First-principles data

tetragonal Sr2AlTaO6 (strontium aluminum tantalate) [#123] / SCAN (remark: doubtful) / me*: 0.43 m0
orthorhombic NbPS [#71], ε_[100] = +0.5%, uniaxial / PBEsol / cell volume per atom: 15.8 A^3/atom; vs measured: unstrained NbPS (Immm): volume 16.08 Å³/atom (diffraction)
W3MoSe8 [Imm2], -2.25% biaxial strain in the (010) plane / PBE+D3(BJ) (remark: doubtful) / harmonic mean of the directional hole effective masses: 1.034 m0
orthorhombic Al3O4 [#74], pressure: 3 GPa / PBE / calculated energy gap: 0.00 eV